## ordered Ga0.75Al0.25P0.5As0.5 (P3m1), uniaxially strained by +2.4% along [1-100]
r2SCAN50 results
computed minimum direct band gap: 3.841 eV

## CdSiF6 (R-3), (10-10) in-plane biaxial strain of +2%, no out-of-plane cell relaxation
HSE06 hybrid DFT results
computed minimum direct band gap: 7.468 eV
E_strain: 2.198 meV per atom
average in-plane normal stress (+ tensile, − compressive): 1.243 GPa

## NSe (C2/c)
mBJ results
computed minimum direct band gap: 2.324 eV

## In7P4Sb3 (R3m)
r2SCAN+SOC results
remark: doubtful: the gap is so narrow that the bands may be crossed or inverted
computed minimum direct band gap: 0.048 eV

## AlBN2 (Cm), (100) biaxial strain, ε = +0.5%
MN15 results
computed minimum direct band gap: 6.313 eV

## 27R-SiC, uniaxially strained by +1% along [0001]
DFT (PBEsol) results
computed minimum direct band gap: 3.073 eV
measured: unstrained SiC (3C, F-43m): smallest direct gap 6.0 eV (298 K)

## Mg2GaBiO6 (R3), -4.5% biaxial strain in the (10-10) plane, other dimensions held
r2SCAN+D4 results
computed minimum direct band gap: 2.392 eV

## CaBiAsO6 (P312), (11-20) biaxial strain, ε = +1%
HSE06 hybrid DFT results
computed minimum direct band gap: 3.368 eV

## VRhGe (F-43m)
r2SCAN meta-GGA results
computed minimum direct band gap: 1.206 eV

## InGa2TeSe2 (P3m1), (0001) in-plane biaxial strain of +3.6%, no out-of-plane cell relaxation
r2SCAN+D3(BJ) results
remark: doubtful: the gap is so narrow that the bands may be crossed or inverted
computed minimum direct band gap: 0.112 eV

## SrSc2O4 (P21/m)
TASK results
computed minimum direct band gap: 5.351 eV

## LiNbF6 (Fm-3m)
PBE0 results
computed minimum direct band gap: 8.309 eV

## InGaZnO4 (R3m), +2% axial strain along [0001] at fixed cross-section
r2SCAN meta-GGA results
computed minimum direct band gap: 1.652 eV
measured: unstrained InGaZnO4 (R-3m): band gap 3.27 eV (powder, optical gap)

## ordered Mg0.25Cd0.75Se0.25Te0.75 (P3m1), uniaxially strained by -0.75% along [11-20]
HSE06 hybrid DFT results
computed minimum direct band gap: 1.383 eV
E_strain: 0.238 meV per atom
uniaxial tensile stress (negative in compression): -0.305 GPa

## zinc-blende CdS (F-43m), (110) biaxial strain, ε = -0.5%
DD-PBE0 results
computed minimum direct band gap: 2.103 eV
measured: unstrained CdS (sphalerite, F-43m): band gap 2.42 eV (298 K)

## Ba2SrSeO6 (Fm-3m)
BLYP results
computed minimum direct band gap: 2.807 eV

## CaTa2O6 (P4/mmm)
HSE06 hybrid DFT results
computed minimum direct band gap: 4.215 eV

## CdZnS2 (R3m), -1.6% uniaxial strain along [0001]
HSE06 hybrid DFT results
computed minimum direct band gap: 2.506 eV

## ordered CdS0.5Se0.5 (P63mc)
HSE06 hybrid DFT results
computed minimum direct band gap: 1.689 eV

## Zr3N4 (R-3m)
GW (G0W0 from HSE06) results
computed minimum direct band gap: 1.858 eV
measured: Zr3N4 (cubic (c-Zr3N4), I-43d): band gap 1.6 eV

## TlRbBi2S4 (C2), lattice parameters set to CsRbBi2S4 values
DFT (PBEsol) results
computed minimum direct band gap: 1.271 eV

## Cs2SeI4 (I4/mmm), (001) in-plane biaxial strain of +3%, no out-of-plane cell relaxation
HSE06 hybrid DFT results
computed minimum direct band gap: 2.454 eV

## ordered Ga0.6Al0.4As0.2Sb0.8 (Imm2), uniaxially strained by +1.5% along [010]
HSEsol results
computed minimum direct band gap: 0.838 eV

## GeSi5 (I-4m2), external pressure of 3 GPa
GFN1-xTB (tight binding) results
computed minimum direct band gap: 0.433 eV

## anduoite (RuAs2)
HSE06 hybrid DFT results
computed minimum direct band gap: 1.544 eV

## MgCd2Se3 (Cmc21)
WC results
computed minimum direct band gap: 1.359 eV

## AlIn2N3 (Imm2)
HSE06 hybrid DFT results
computed minimum direct band gap: 1.612 eV

## ordered Ga0.25Al0.75P0.5As0.5 (Pmm2)
HSE06 hybrid DFT results
computed minimum direct band gap: 2.178 eV

## ordered Zn0.75Cd0.25Se (Amm2)
GLLB-SC results
computed minimum direct band gap: 1.974 eV
measured: Zn0.75Cd0.25Se (alloy, F-43m): band gap 2.46 eV (film, 15 K, photoluminescence)

## ordered InP0.25As0.5Sb0.25 (R3m)
M08-HX results
computed minimum direct band gap: 2.061 eV

## Mg2CdSe2Te (Cmc21)
r2SCAN+D3(BJ) results
computed minimum direct band gap: 2.446 eV

## SrCu2SiS4 (I-42m)
HSE06 hybrid DFT results
computed minimum direct band gap: 2.614 eV
hole effective mass (harmonic mean over directions): 0.697 m0
Voigt–Reuss–Hill shear modulus: 22.01 GPa
isotropic Young's modulus in the Voigt–Reuss–Hill (VRH) scheme: 58.73 GPa
elastic stiffness coefficient c11: 103.8 GPa
elastic stiffness coefficient c12: 65.90 GPa
measured: SrCu2SiS4 (P31): smallest direct gap 3.4 eV (powder, diffuse reflectance)